Calculated properties

Compound & Symmetry & System & Theory & Result & lab value \\
\hline
TlRbS$_2$ & I4/mcm & carriers: electrons & PBEsol, with the gap widened to HSE06's & electronic part of the relative permittivity after widening the bandgap to that of HSE06 5.1; static relative permittivity ε$_r$ with the bandgap opened to match HSE06 9.6 & - \\
ZnCuBa$_2$ & R3m & - & linear response in PBEsol & total EPC strength 0.42 & - \\
CrMnCsBr$_6$ & F$\bar{4}$3m & - & r²SCAN+U+rVV10 & m*$_{DOS}$,e 0.58 mₑ; minimum interband spacing to the next-higher band over near-edge electron states 1.51 eV; electron effective mass in the lightest direction 0.44 mₑ; m*$_e$ along the heaviest axis 0.44 mₑ; splitting between the lowest and next conduction bands at the conduction band minimum 1.72 eV; hole DOS mass 4.41 mₑ & - \\
copper(II) selenide & Pmmn & - & r²SCAN+rVV10 & lowest plasma energy E$_p$ over electric-field directions 1.55 eV; flat-surface solar absorptance 50 %; plasmonic quality factor −ε$_1$/ε$_2$ at 633 nm 0.48; reflectivity at 633 nm 40 %; visible light transmittance of a film 10 nm thick 77 %; difference in %R between polarizations (λ = 633 nm) 79 points & - \\
CaSrSi & Pnma & - & hybrid DFT (HSE06) & theoretical VBM–CBM gap 0.83 eV & - \\
TcMgSb & P4/nmm & - & a learned potential, quasi-harmonic to first order, on a structure that the potential relaxed and DFT didn't & direction-averaged linear CTE at 300 K (MLIP) 8.3 ×10⁻⁶ K⁻¹; average Grüneisen parameter at 300 K from a machine-learning potential 1.21; thermal pressure coefficient at 300 K from a machine-learning potential 2.36 MPa/K; linear thermal expansion coefficient along the a axis at 300 K from a machine-learning potential 2.5 ×10⁻⁶ K⁻¹; b-axis CTE at 300 K (ML potential) 2.5 ×10⁻⁶ K⁻¹; α$_c$ (300 K, MLIP) 19.9 ×10⁻⁶ K⁻¹ & - \\
hP6-tungsten diboride & - & - & DFT (r2SCAN) & V/N 9.6 Å³ per atom & WB2 (P6/mmm): volume = 8.03 Å³/atom (diffraction) \\
K4SeS & I41/amd & - & DFT (r2SCAN) & magnetic moment per atom 0.00 Bohr magnetons per atom & - \\
RbSeH & P4/nmm & - & r²SCAN+rVV10 & magnetic moment per atom 0.00 Bohr magnetons per atom & - \\
3R-tungsten diselenide & R3m & - & r²SCAN+D4 & V/N 20.9 Å³ per atom & WSe2 (P63/mmc): volume = 20.26 Å³/atom (diffraction) \\
Sn$_4$CdTe$_5$ & I4/m & - & DFT (r2SCAN) & magnetic moment per atom 0.00 Bohr magnetons per atom & - \\
SiBr$_2$Cl$_4$ & C2 & - & r²SCAN+rVV10 & magnetic moment per atom 0.00 Bohr magnetons per atom & - \\